crystal  space group  system  theory  result  experiment
B2 ScRu  -  -  PBEsol  D_calc 7.617 g/cc; average distance from each atom to its closest neighbor 2.745 Å; a-axis lattice constant 3.169 Å; average Ru-site bond length (8 nearest neighbors) 2.745 Å  density 7.4 g/cm³ (B2), a = 3.203 Å (diffraction)
NaGe2  P-3m1, #164  -  PBEsol  D_calc 4.001 g/cc; average distance from each atom to its closest neighbor 2.684 Å; a-axis lattice constant 4.005 Å; c 5.027 Å; average Na-site bond length (6 nearest neighbors) 3.108 Å  -
Ba2NCl  R-3m, #166  -  PBEsol  D_calc 5.035 g/cc; average distance from each atom to its closest neighbor 2.888 Å; a-axis lattice constant 4.046 Å; c 22.62 Å; average N-site bond length (6 nearest neighbors) 2.757 Å  -
B3 beryllium telluride  -  (110) in-plane biaxial strain of +1.2%  PBEsol  D_calc 5.048 g/cc; average distance from each atom to its closest neighbor 2.437 Å; shortest Te nearest-neighbour distance 2.437 Å; longest Te bond length in the first coordination shell 2.451 Å; (110) out-of-plane strain -0.573 %  unstrained BeTe (zincblende, F-43m): density 5.09 g/cm³ (calculated density)
CSi3  Fmm2, #42  -  PBEsol  D_calc 2.623 g/cc; average distance from each atom to its closest neighbor 1.920 Å; a-axis lattice constant 3.256 Å; unit-cell parameter b 8.938 Å; c 8.378 Å; average C-site bond length (4 nearest neighbors) 1.920 Å  -
NbMo  P4/nmm, #129  2/2 SL  PBEsol  D_calc 9.612 g/cc; average distance from each atom to its closest neighbor 2.747 Å; a-axis lattice constant 3.190 Å; c 6.414 Å; mean separation ⟨d⟩ between molybdenum and its 8 closest neighbors 2.747 Å; mean separation ⟨d⟩ between niobium and its 8 closest neighbors 2.788 Å  -
HfZrNb2N4  P-6m2  -  PBEsol  D_calc 9.675 g/cc; average distance from each atom to its closest neighbor 2.212 Å; a-axis lattice constant 3.034 Å; c 11.02 Å; average Zr-site bond length (6 nearest neighbors) 2.270 Å  -
rock-salt SrSe  Fm-3m  -  PBEsol  D_calc 4.632 g/cc; average distance from each atom to its closest neighbor 3.102 Å; a-axis lattice constant 6.205 Å; average Sr-site bond length (6 nearest neighbors) 3.102 Å  density 4.54 g/cm³, a = 6.23 Å (cF8)
cubic YSn3  -  -  PBEsol  D_calc 7.373 g/cc; average distance from each atom to its closest neighbor 3.285 Å; a-axis lattice constant 4.645 Å; average Y-site bond length (12 nearest neighbors) 3.285 Å  a = 4.667 Å (experimental value quoted from Kawashima et al.)
TiTaRu2  P4/mmm, #123  -  r2SCAN  D_calc 11.91 g/cc; average distance from each atom to its closest neighbor 2.678 Å; a-axis lattice constant 3.094 Å; c 6.280 Å; average Ru-site bond length (12 nearest neighbors) 2.822 Å  -
fcc titanium  -  -  PBEsol  D_calc 4.762 g/cc; average distance from each atom to its closest neighbor 2.869 Å; a-axis lattice constant 4.057 Å; shortest Ti–X distance (X any atom) 2.869 Å  Ti (fcc, Fm-3m): a = 4.116 Å (film, nanostructure, nanocrystalline, ECR plasma sputtered on NaCl, X-ray and electron diffraction); Ti (α (hcp), P63/mmc): density 4.54 g/cm³ (293 K)
InGaAlSb3  Imm2, #44  -  PBEsol  D_calc 5.189 g/cc; average distance from each atom to its closest neighbor 2.692 Å; a-axis lattice constant 4.430 Å; unit-cell parameter b 4.437 Å; c 18.78 Å; average Sb-site bond length (4 nearest neighbors) 2.715 Å  -
NaCl-type barium monotelluride  -  -  PBEsol  D_calc 5.257 g/cc; average distance from each atom to its closest neighbor 3.472 Å; a-axis lattice constant 6.943 Å; average Te-site bond length (6 nearest neighbors) 3.472 Å  density 5.13 g/cm³ (298 K), a = 6.99 Å (rock-salt, 298 K)
TaP (tantalum monophosphide)  P63/mmc, #194  -  PBEsol  D_calc 11.44 g/cc; average distance from each atom to its closest neighbor 2.517 Å; a-axis lattice constant 3.257 Å; c 6.696 Å; average Ta-site bond length (6 nearest neighbors) 2.517 Å  TaP (tetragonal, I41md): density 11.15 g/cm³
SrCa2NBi  P4/mmm, #123  -  PBEsol  D_calc 5.292 g/cc; average distance from each atom to its closest neighbor 2.670 Å; mean separation ⟨d⟩ between calcium and its 2 closest neighbors 2.442 Å; mean separation ⟨d⟩ between strontium and its 2 closest neighbors 2.570 Å  -
CoRhAl3  P3m1, #156  -  PBEsol  D_calc 5.647 g/cc; average distance from each atom to its closest neighbor 2.454 Å; a-axis lattice constant 4.072 Å; c 4.972 Å; average Rh-site bond length (11 nearest neighbors) 2.594 Å  -
Hf2TiSi3  P-3m1, #164  -  PBEsol  D_calc 7.680 g/cc; average distance from each atom to its closest neighbor 2.584 Å; a-axis lattice constant 3.778 Å; c 8.554 Å; average Si-site bond length (6 nearest neighbors) 2.607 Å  -
SrPd  Cmcm, #63  -  PBEsol  D_calc 6.142 g/cc; average distance from each atom to its closest neighbor 2.937 Å; a-axis lattice constant 4.215 Å; unit-cell parameter b 11.15 Å; c 4.463 Å; average Sr-site bond length (7 nearest neighbors) 3.172 Å  a = 4.19, b = 11.31, c = 4.52 Å (on the paper's own axes)
NbC (columbium carbide)  P-6m2, #187  -  PBEsol  D_calc 7.683 g/cc; average distance from each atom to its closest neighbor 2.257 Å; a-axis lattice constant 3.028 Å; c 2.855 Å; average C-site bond length (6 nearest neighbors) 2.257 Å  NbC (face-centred cubic, Fm-3m): density 7.82 g/cm³
BePd2  I4/mmm, #139  -  PBEsol  D_calc 10.11 g/cc; average distance from each atom to its closest neighbor 2.391 Å; a-axis lattice constant 2.743 Å; c 9.686 Å; average Be-site bond length (10 nearest neighbors) 2.461 Å  a = 2.75, c = 9.715 Å (295 K, powder X-ray diffraction)
rock-salt yttrium monosulphide  Fm-3m, #225  -  PBEsol  D_calc 4.936 g/cc; average distance from each atom to its closest neighbor 2.730 Å; a-axis lattice constant 5.460 Å; average S-site bond length (6 nearest neighbors) 2.730 Å  density 4.92 g/cm³ (cubic), a = 5.466 Å
Pt2Ge3  P-3m1  -  PBEsol  D_calc 11.49 g/cc; average distance from each atom to its closest neighbor 2.559 Å; a-axis lattice constant 4.113 Å; c 5.998 Å; first-shell ⟨d⟩ at the Ge site 2.861 Å  -
Sc2SeN  P4/mmm  -  PBEsol  D_calc 4.887 g/cc; average distance from each atom to its closest neighbor 2.492 Å; mean separation ⟨d⟩ between selenium and its 6 closest neighbors 2.495 Å; mean separation ⟨d⟩ between nitrogen and its 6 closest neighbors 2.495 Å  -
B2 RhAl  Pm-3m  -  PBEsol  D_calc 8.214 g/cc; average distance from each atom to its closest neighbor 2.574 Å; a-axis lattice constant 2.972 Å; average Rh-site bond length (8 nearest neighbors) 2.574 Å  density 8.1 g/cm³ (X-ray), a = 2.981 Å (B2)